First-principles data

PbBi₂Te₂Se₂ in No. 10, +3% uniaxial deformation along [100] | r2SCAN+rVV10 | volume: 32.4 Å³ per atom
SiCl₂F₃At in No. 64, at a pressure of 0.5 GPa | rVV10 | volume: 22.4 Å³ per atom
orthorhombic tridymite (SiO2) in C2221, -1% uniaxial strain along [100] | Tersoff (force field) | volume: 15.6 Å³ per atom [observed: unstrained SiO2 (C2221): volume = 15.08 Å³/atom (diffraction)]
Li4UO5 in I4/m | rev-vdW-DF2 | volume: 10.0 Å³ per atom
Cr₂Ru in No. 227, at a pressure of 3 GPa | DFT (PBEsol) | volume: 11.8 Å³ per atom
TiCo₂Sn in No. 123, +0.5% (001) biaxial strain | DFT (PBEsol) | volume: 13.8 Å³ per atom [observed: unstrained TiCo2Sn (Fm-3m): volume = 13.96 Å³/atom (diffraction)]
layered perovskite Sr₂VO₄, -1.5% (100) biaxial strain | DFT (PBEsol) | volume: 12.6 Å³ per atom [observed: unstrained Sr2VO4 (I4/mmm): volume = 13.22 Å³/atom (diffraction)]
ZrTiSe₃Te in No. 8 | rev-vdW-DF2 | volume: 24.7 Å³ per atom